PBE run on L12 Pt3Mn, opposite spins on successive (110) layers finished: net spin moment = 0.00 Bohr magnetons per atom [lab value: Pt3Mn (Cu3Au type, Pm-3m): saturation moment per atom = 1.03 μB (77 K)]
PBEsol run on zirconium molybdenum nitride (ZrMoN2) [P-6m2], +1% biaxial strain parallel to (0001) finished: atomic volume = 12.8 Å³ per atom
PBE+D3(BJ) run on 1T-SnSe2 [P-3m1], ε_[1-100] = -3%, uniaxial finished: mean transverse normal strain = 0.957 %
LDA run on ordered SnZr0.5Ti0.5O3 [P4mm] finished: electron band mass = 0.87 m_e
PET-MAD-S 1.6 (machine-learned potential) run on ordered Cd0.5Zn0.5S [R3m] finished: bulk elastic modulus = 65 GPa
GLLB-SC run on ordered SnS1.5Se0.5 [P3m1] finished: hole conductivity effective mass (directional harmonic mean) = 0.605 m_e
MACE-MPA-0 (machine-learned potential) run on Ta4NbMoC2N4 [P3m1] finished: atomic volume = 10.9 Å³ per atom
PET-OMat-S (machine-learned potential) run on titanium silicide (TiSi) [Cmmm], ε_[001] = +1.5%, uniaxial finished: atomic volume = 14.6 Å³ per atom
SevenNet-0 (machine-learned potential) run on zirconium vanadium nitride (ZrV2N3) [I4/mmm] finished: atomic volume = 10.1 Å³ per atom
PBEsol run on cobalt palladium silicide (CoPdSi2) [P2_1], uniaxial [010] strain of +3%, laterally clamped finished: N(E) within ~0.2 eV of EF = 0.437 states/eV per atom, strain energy Es = 8.642 meV/atom, uniaxial stress (tension positive) = 7.232 GPa
PBE run on KTiPBr [R3m] finished: N(E) within ~0.2 eV of EF = 0.497 states/eV per atom, average Fermi velocity = 0.936 10⁵ m/s, spin polarization around the Fermi energy = 95.65 %, largest atomic spin magnetic moment = 0.757 Bohr magnetons
PBE run on potassium lanthanum tin oxide (KLaSn2O6) [Pmm2] finished: formation energy = -2.11 eV per atom
LDA run on manganese tin nitride (Mn3SnN) [R-3m] finished: N(E) within ~0.4 eV of EF = 0.869 states/eV per atom, largest atomic spin magnetic moment = 2.025 Bohr magnetons [lab value: Mn3SnN (T1 tetragonal (c/a > 1)): ordered moment = 3.5 μB (for Mn, Mn(III) site, approximate, preliminary data, neutron diffraction)]
PW91 run on La4Mn3CoSi4 [Pmm2] (remark: doubtful: it includes the strain energy of another functional's geometry) finished: formation energy = -0.50 eV per atom
SevenNet-0 (machine-learned potential) run on B1 LiCl, +1% biaxial strain parallel to (111) finished: strain energy Es = 0.859 meV/atom, half-trace of the in-plane stress tensor (compression negative) = 0.797 GPa
PBEsol run on w-InN (remark: doubtful) finished: elastic constant C44 = 46.80 GPa, Hill-averaged Poisson ratio = 0.327, empirically predicted hardness HV = 7.972 GPa, polycrystalline P-wave velocity = 5.457 km s⁻¹, polycrystalline transverse sound velocity = 2.766 km s⁻¹, elastic Debye temperature θD = 370.2 K [lab value: Vickers hardness = 11.2 GPa, Debye temperature = 660 K (calorimetric, fit over narrow temperature range, heat capacity Debye fit); InN (P63mc): C44 = 55 GPa (film, grazing-incidence inelastic x-ray scattering)]
PET-MAD-S 1.6+D3(BJ) (machine-learned potential) run on ordered Sn0.25Si0.25Ge0.5 [P3m1], ε_[11-20] = -1.2%, uniaxial finished: atomic volume = 24.7 Å³ per atom
PBE run on Cr4CN3 [Cmmm] finished: net spin moment = 0.84 Bohr magnetons per atom
GFN1-xTB (tight binding) run on ordered In0.75Al0.25P0.75As0.25 [P3m1], ε_[0001] = -0.75%, uniaxial finished: strain energy Es = 0.448 meV/atom, uniaxial stress (tension positive) = -0.757 GPa
PBE run on CdIn2Se2Te2 [C2], ε_[100] = -1.5%, uniaxial finished: electron band mass = 0.10 m_e
PBEsol run on manganese cobalt nitride (Mn2Co2N) [Cmmm] finished: N(E) within ~0.2 eV of EF = 0.735 states/eV per atom, spin polarization around the Fermi energy = 29.94 %, largest atomic spin magnetic moment = 2.424 Bohr magnetons
LDA run on manganese molybdenum germanide (MnMoGe2) [P2_1], -2% biaxial strain parallel to (001) finished: N(E) within ~0.2 eV of EF = 0.745 states/eV per atom, spin polarization around the Fermi energy = 4.94 %, largest atomic spin magnetic moment = 2.104 Bohr magnetons
PBEsol run on thorium technetium silicide (ThTc2Si2) [I4/mmm], +1.6% biaxial strain parallel to (001) (remark: without LO-TO splitting) finished: highest-frequency Γ mode without LO–TO splitting = 387 1/cm
MACE-MPA-0 (machine-learned potential) run on cubic perovskite CaSnO3 [Pm-3m] finished: G_VRH = 83.09 GPa, Hill Young's modulus EH = 210.4 GPa, elastic constant C11 = 288.9 GPa, elastic constant C12 = 80.49 GPa, elastic constant C44 = 71.38 GPa [lab value: CaSnO3 (Pnma): shear modulus = 88 GPa (powder, ultrasonic interferometry)]
HSE06 run on TiSnS2Se2 [P3m1] (remark: doubtful: the step to a band edge, which was taken from another method's bands, may not hold here) finished: calculated bandgap = 0.66 eV
PBE run on barium lanthanum titanium oxide (BaLa2TiO6) [R32], at 8 GPa (remark: doubtful) finished: minimum distance from Ba to its nearest neighbors = 2.448 Å, maximum first-shell Ba–neighbour separation r_max = 2.448 Å
PBEsol run on wurtzite AlN [P6_3mc] finished: length of lattice vector a = 3.114 Å, c = 4.984 Å, crystal density = 3.253 g cm⁻³, average nearest-neighbour interatomic distance = 1.891 Å, minimum distance from Al to its nearest neighbors = 1.891 Å, maximum first-shell Al–neighbour separation r_max = 1.904 Å [lab value: a = 3.112, c = 4.982 Å (wurtzite), density = 3.3 g/cm³ (ceramic, 99% purity)]
PBE run on WZ GaAs (remark: without LO-TO splitting) finished: highest-frequency Γ mode without LO–TO splitting = 255 1/cm [lab value: GaAs (P63mc): highest zone-centre phonon = 267 cm⁻¹ (nanostructure, Raman scattering at room temperature)]
PBEsol run on WTeSe, atomically thin sheet finished: calculated direct gap Eg,dir = 1.496 eV
rigid-ion Morse (force field) run on Ni4TiSiO8 [F-43m] finished: atomic volume = 10.1 Å³ per atom
HSE06+D3(BJ)-ATM run on ordered Ga0.25Al0.75N [Pm], [100], [010] shear strain component = +3.6% finished: calculated bandgap = 4.82 eV [lab value: Ga0.25Al0.75N (alloy, P63mc): band gap = 5.2 eV (film, doped, 295 K, photoluminescence)]
SevenNet-0+D3(BJ) (machine-learned potential) run on InOBr [Fddd] finished: formation energy = -1.09 eV per atom